DFT results

hexagonal ScCsS2 [P63/mmc, hexagonal]; DFT-HSE06; lattice constant a: 3.879 Å; lattice constant c: 15.84 Å
hexagonal CdRbCO3F [P-6c2, hexagonal]; DFT-r2SCAN; lattice constant a: 5.221 Å; lattice constant c: 9.116 Å [expt.: a = 5.211, c = 9.065 Å (293 K, diffraction)]
CaMg3Zn8 [Cm], Cd substituting for Mg (next to 3 Ca, 1 Mg and 12 Zn), 1 in 9; DFT-r2SCAN; lattice constant a: 9.037 Å; lattice constant b: 5.218 Å; lattice constant c: 9.147 Å; mean distance from the doped site to its 16 nearest neighbours: 3.148 Å; change in volume per atom: 0.087 %
trigonal NiCo2La6 [P-31m, trigonal]; DFT-PBEsol; lattice constant a: 6.882 Å; lattice constant c: 6.423 Å; density: 6.367 g/cm³; mean distance to the nearest neighbour: 2.725 Å; shortest distance between two atoms: 2.718 Å